## rhombohedral LaY2Ir9 (space group No. 166)
r2SCAN results
mean Bader effective charge Q_B of La: 1.63 e
mean Bader effective charge Q_B of Y: 1.79 e
mean Bader effective charge Q_B of Ir: -0.58 e

## Hf2TiN3 (space group Immm)
HSE06 results
largest unsigned sphere-projected magnetic moment among titanium sites: 0.73 Bohr magnetons

## orthorhombic Mo2C (space group No. 58)
r2SCAN results
mean Bader effective charge Q_B of Mo: 0.79 e
mean Bader effective charge Q_B of C: -1.58 e

## Na2Cu3Ge4O12 (space group P-1)
r²SCAN+U results
volume: 12.2 Å^3/atom
measured: volume = 12.12 Å³/atom (298 K, diffraction)